Simulation summary

In experiments on Fe0.5Ni0.5 (alloy, Fm-3m), the ordered moment is 2.54 μB (single crystal, for Fe, 300 K, disordered, neutron scattering).
Q: What does PBE give for FeNi [R-3m]?
A: The density of electronic states g(E) within roughly 0.2 eV on either side of the Fermi level is 0.904 states/eV per atom, the average band velocity magnitude at EF is 3.470 10⁵ m/s, the spin polarization near the Fermi level is -60.83 % and the maximum spin magnetic moment on a single atom is 2.531 Bohr magnetons.

Task: estimate the PBE result for Co2Fe2Ni3Pt [P4mm] (-1% uniaxial deformation along [001]).
Answer: unit cell dimension a 3.642 angstrom, lattice constant c 7.101 angstrom, D_calc 10.59 g/cm^3, avg. NN distance rNN 2.501 angstrom, minimum first-shell distance around Fe 2.471 angstrom and first-shell Fe bond distance (max.) 2.632 angstrom

Measurements on CuGaS2 (I-42d) find a volume of 18.75 Å³/atom (diffraction).
Q: What does PBEsol give for CuGaS2 (copper gallium sulfide) [P3m1]?
A: The volume per atom is 18 Å³/atom.

Task: estimate the PBEsol result for a sheet of Pb3GeSSe2Te (+1.5% uniaxial strain along a shortest lattice vector, other dimensions held).
Answer: harmonic average of the effective mass of holes over crystal directions 0.297 m_e

Task: estimate the LDA result for PbFCl-type zirconium oxysulfide.
Answer: computed energy band gap 0.6 eV

Q: What does PBE give for ordered Si0.5Ge0.5 [C2/c] (under 2 GPa pressure)?
A: The volume per atom is 22 Å³/atom.

Q: What does PBEsol give for Ba2O6SnTi [P4mm] (sheared by +4.5% between the [001] and [100] axes)?
A: The CBM effective mass is 0.51 m_e.

Task: estimate the optB88-vdW+U result for O10Ta3V [Pm].
Answer: computed Eg (direct) 2.030 eV

Task: estimate the r2SCAN result for Co2FePd [I4/mmm] ((001)-plane biaxial strain: +1.2%).
Answer: density of electronic states g(E) within roughly 0.2 eV on either side of the Fermi level 0.718 states/eV per atom, average band velocity magnitude at EF 4.004 10⁵ m/s, spin polarization near the Fermi level -64.17 %, maximum spin magnetic moment on a single atom 3.044 Bohr magnetons, energy relative to the unstrained structure 2.009 meV atom⁻¹ and average of the two in-plane principal stresses (tension taken as positive) 2.210 GPa

Q: What does r2SCAN give for ordered InAs0.5Sb0.5 [P4mm] (space group Pmm2 prior to optimization)?
A: The total energy with respect to the P4mm structure is 0.00 meV atom⁻¹.

In the lab, F3NaNi (Pnma) shows a volume of 11.42 Å³/atom (293 K, diffraction).
Task: estimate the MACE-MPA-0 (machine-learned potential) result for F3NaNi [Pm-3m].
Answer: volume per atom 13 Å³/atom

Q: What does CHGNet 0.3.0 (machine-learned potential) give for AgW3 [Cmmm] (under 3 GPa pressure)?
A: The volume per atom is 16 Å³/atom.